Si | PBEsol | atomic volume 20 Å³ per atom; vs expt.: volume = 20.02 Å³/atom (300 K, diffraction)